DFT results

According to VASP (PBEsol), the Σ5(100) twist boundary in copper with segregated boron has a separation work of 3.30 J m-2, a ΔE$_{seg}$ of -1.80 eV per solute, a segregation energy of the most weakly bound solute of -1.80 eV and an e$_{GB}$ of 0.427 Å.
According to r2SCAN, dibarium diphosphate (Ba$_2$P$_2$O$_7$) in No. 15 has an E$_f$ of -3.00 eV per atom.
At the DFT code (PBE) level, the TiN gate on 2.4 nm HfO$_2$ with a 0.7 nm SiO$_2$ interfacial layer and 3 N in the oxygen plane shows a threshold voltage of -0.0209 V, a log₁₀ of the gate dielectric leakage of -5.04 A/cm², a WF_eff of 4.19 eV and a separation work of 6.93 J m-2.
At the r²SCAN+rVV10 level, RbI$_2$ in No. 14 shows a magnetic moment of 0.00 μ_B/atom.
At the r²SCAN+rVV10 level, MgCd$_2$I$_6$ in No. 162 shows a crystal density of 5.27 g/cm3, an energy above the convex hull of competing phases of 3 meV per atom and a cohesive energy (E$_{coh}$) of 2.34 eV per atom.
At the r2SCAN level, the (30-31) surface plane of HfZr$_2$ in No. 191 shows a γ$_{surf}$ of 2.08 J m-2.
At the VASP (PBE) level, Ge in Si(001) under +3.5% strain exposed to H at Δμ_H = −0.6 eV shows a surface formation energy of 0.854 J m-2, a mean value of the surface stress of 0.273 N/m, an absolute chemical potential offset from the nearest phase boundary of 0.36 eV and a segregation energy ΔE$_{seg}$ of -0.0369 eV.
At the LDA level, ThCu2P2 in P-3m1 shows a volume per atom of 17.1 A^3/atom. Measurements on it find a volume of 18.18 Å³/atom (diffraction).
At the r2SCAN level, TiNbRe$_2$ in No. 225 shows a crystal density of 13.65 g/cm3, an energy above the convex hull of competing phases of -13 meV per atom, a cohesive energy (E$_{coh}$) of 6.99 eV per atom and a density of states at the Fermi level of 0.49 per eV per atom.
At the PBE with harmonic transition-state theory and trapping level, H in W with 25 ppm vacancies at 500 °C and −1 GPa (remark: positive pressure is hydrostatic tension) shows a log₁₀[Φ/(mol m⁻¹ s⁻¹ Pa^(−1/2))] of -15.02.
According to r2SCAN, Rh$_4$P$_3$Te$_5$ in No. 6 has an E$_f$ of -0.48 eV per atom.
According to r2SCAN, Mg$_2$TiNi$_2$ in No. 139 has a volume per atom of 15.5 A^3/atom.
At the r2SCAN level, Hf$_3$NbC$_2$N$_2$ in No. 166 shows a calculated E$_g$ of 0.00 eV.
At the r2SCAN level, Sc$_3$RhO$_6$ in No. 148 shows an E$_f$ of -3.11 eV per atom.
At the DFT code (PBE) level, Rh(111)-supported Ni$_3$Ag at a temperature of 0 °C shows a center of the d band of -1.27 eV, an energy of the most favorable exchange with the second layer of 0.09 eV, a ΔE$_{ads}$(CO) of -1.97 eV and a C–O stretching wavenumber of CO adsorbed at a top site of 2016 cm^-1.
According to HSE (33% exact exchange) defect energies in mass action, Li-doped (10^16 cm⁻³) CuBr alloyed with 30% CuI and grown at 100 °C with an anion share of 0.7 has a log₁₀ of the hole density in cm⁻³ of 17.79, a log10 dopant solubility [cm^-3] of 20.90 and a μ − μ$_{sat}$ of -0.363 eV.
At the r²SCAN+rVV10 level, the (001) surface plane of OsGa$_2$ in No. 70 shows a γ$_{surf}$ of 2.26 J m-2.
At the r2SCAN level, BaScF$_5$ in No. 15 shows an E$_f$ of -4.24 eV per atom.
At the r2SCAN level, the (10-14) surface plane of ScZrN$_2$ in No. 166 shows a r2SCAN H$_2$(g) dissociative chemisorption barrier of 0.56 eV, an E$_a$(H$_2$* dissociation, r2SCAN) of 0.66 eV, a r2SCAN transition-state energy for H$_2$ dissociation of 0.56 eV, an adsorption energy of the undissociated H$_2$ molecule with the r²SCAN meta-GGA of -0.10 eV and an adsorption energy ΔE$_{ads}$ of H$_2$ dissociated into neighboring fragments, calculated with r2SCAN of 0.35 eV.
According to VASP (RPBE), Pd$_3$Cu/Ir(111) under +2% strain has a center of the d band of -1.89 eV, an energy of the most favorable exchange with the second layer of 0.49 eV, an OH scaling-relation residual of -0.18 eV and an ORR overpotential η$_{ORR}$ of 1.07 V.
According to GW (G₀W₀@r²SCAN), scheelite-type barium tungstate in No. 88 (start: r²SCAN) has a calculated E$_g$ of 7.36 eV.
According to r2SCAN, Cu$_2$Cd Laves phase in No. 194 has a magnetic moment of 0.00 μ_B/atom.
At the HSE06+D3 level, ZnIn2TeS3 in P2/m shows a magnetic moment of 0.00 μ_B/atom.
At the HSE06+D3 level, ThZnAsN in R-3m shows a volume per atom of 18.4 A^3/atom.